Calculated properties

r2SCAN, averaged at 300 K run on S1 Se1 Sn2 (space group No. 26) finished: average hole effective mass = 0.38 m_e
at 0 K, the Pockels tensor run on tetragonal YOCl (space group No. 129) finished: largest clamped electro-optic coefficient = 0.00 pm/V, largest clamped electro-optic figure of merit n³r/ε with ε along the field = 0.00 pm/V, clamped (n³r)_max = 0.0 pm/V
r2SCAN run on Pa3Ru3Ga8 (space group Immm) finished: density = 10.31 g/cc, energy relative to competing phases = 29 meV per atom, cohesive energy = 4.86 eV per atom, D(EF) = 0.47 per eV per atom
PET-OMAD, anharmonic (SCPH), static frequency at 300 K (on a structure that the potential relaxed and DFT didn't) run on Na1 Sb1 Sn1 (space group No. 186), temperature: 300 finished: static-limit frequency of the softest q = 0 optical phonon at room temperature from SCPH with a machine-learned force field = 26 1/cm
Boltzmann equation in PET-MAD, on a structure that the potential relaxed and DFT didn't run on NaAlSi2S6 (space group P212121), temperature: 300 finished: mean ratio of phonon linewidth to phonon frequency at room temperature from the Boltzmann equation with MLIP force constants = 10.5 %
r2SCAN+rVV10 run on Br1 In2 P1 S1 (space group No. 156) finished: magnetic moment = 0.00 μ_B/atom
r2SCAN with independent particles and HSE06's gap, at long wavelengths run on F3 Sn1 (space group No. 225) finished: long-wavelength birefringence in the independent-particle approximation = 0.000, independent-particle refractive index in the long-wavelength limit = 1.54
r2SCAN+rVV10 run on Ba2 O6 Sn1 Te1 (space group No. 225) finished: conduction-band density of states effective mass = 0.68 m_e, electron effective mass in the lightest direction = 0.27 m_e, m*e along the heaviest axis = 0.27 m_e, vertical energy gap from the conduction band edge to the next band up = 3.27 eV, hole density-of-states effective mass = 5.07 m_e, hole effective mass in the lightest direction = 0.65 m_e
r2SCAN run on Sr7ClF13 (space group P3) finished: ΔHf = -4.11 eV per atom
r2SCAN, of the electrons alone, at long wavelengths run on Bi1 K5 O4 W1 (space group No. 166) finished: n = 2.160, optical birefringence = 0.236
r2SCAN run on Ge1 Mo1 Ti2 (space group No. 225) finished: volume per atom = 15.3 Å^3/atom
HSE06 run on calcite CaCO3 (remark: without LO-TO splitting) finished: highest-frequency Γ mode without LO–TO splitting = 1485 1/cm; vs expt.: CaCO3 (calcite, R-3c): highest zone-centre phonon 1440 cm⁻¹ (powder, film, micro-Raman)